DFT results

Q: What does DFT (PBE) give for Cs2Ba2Cl3Br3 (P-4m2, #115)?
A: The volume is 46.8 Å^3/atom.

Task: estimate the BLYP result for ordered InP0.5Sb0.5 (R-3m, #166).
Answer: volume 27.3 Å^3/atom

Task: estimate the GFN1-xTB (tight binding) result for zinc-blende GaP (F-43m).
Answer: volume 22.5 Å^3/atom
In experiments on GaP (F-43m), the volume is 20.24 Å³/atom (diffraction).

Task: estimate the optB88-vdW result for PdPtNi6 (P4/mmm, #123).
Answer: volume 12.1 Å^3/atom

Q: What does DFT (PBEsol) give for In2Ga4ScAlSe12 (P1, #1) ((010) biaxial strain, ε = -0.75%)?
A: The volume is 23.4 Å^3/atom.

Task: estimate the DFT (PBEsol) result for BeCd2HgSe4 (Pmm2, #25).
Answer: volume 25.1 Å^3/atom

Task: estimate the SevenNet-0+D3(BJ) (machine-learned potential) result for aluminum monoxycarbide (P-6m2, #187) (under 6 GPa).
Answer: volume 10.1 Å^3/atom

Q: What does PET-OMat-S (machine-learned potential) give for Ni4Cd3Ge3 (P2/m, #10) (under 15 GPa)?
A: The volume is 14.4 Å^3/atom.

Q: What does DFT (PBEsol) give for SbSe3 (P4/mmm, #123)?
A: The volume is 23.6 Å^3/atom.

Task: estimate the SevenNet-0+D3(BJ) (machine-learned potential) result for sodium sulfate-V.
Answer: volume 12.5 Å^3/atom
Experimentally, it has a volume of 12.67 Å³/atom (diffraction).

Task: estimate the DFT (PBEsol) result for ferroelectric LiTaO3 (R3c).
Answer: volume 10.5 Å^3/atom
As measured, LiTaO3 (R3c) has a volume of 10.57 Å³/atom (293 K, diffraction).

Task: estimate the DFT (PBE) result for zinc-blende beryllium sulfide (F-43m, #216) (-3% strain applied along the [001] axis).
Answer: volume 14.3 Å^3/atom